Formula, Space group, Case, experiment, Theory, Remark, Electron work function [eV]
LiMnAs (100), P4/nmm, 9.6 Å film, -, PBE, not the ground state, 3.33
MoN, -, "thin film exposing the (11-20) face, about 7 Å thick", -, PBE, -, 4.31
ZrTa2Ga9 (100), C2/m, 20.7 Å film, -, PBEsol, -, 4.29
ordered W0.6Mo0.4 (010), Fmmm, 6.7 Å film, -, PBEsol, -, 4.90
ScSb, -, "thin film exposing the (001) face, about 12 Å thick, with Y for the outermost Sc", -, PBEsol, -, 4.02
Cu2SnS3 (010), Cc, 5.7 Å film, -, PBEsol, doubtful, 4.93
MnNiTe2, R3m, "two-dimensional (2D) nanosheet, 1 layer", -, rev-vdW-DF2, doubtful, 4.52
PtGe2 (100), Pnnm, 14.6 Å film, -, BLYP, -, 4.47
CdI2-type NiTe2 (10-10), -, 13.3 Å film, "NiTe2 (P-3m1): work function 4.5 eV (single crystal, (0001) face, 300 K, low-energy cutoff in two-photon photoemission)", PBE, -, 4.71
GeTe, -, "point defect Ga_Ge in a sheet, 5.56% Ga", -, PBE, -, 4.07
Hf3CN2, Immm, "(010) surface, 4.6 Å film", -, PBEsol, -, 2.13
TiGeSi (001), C2/c, 10.9 Å film, -, PBEsol, -, 4.01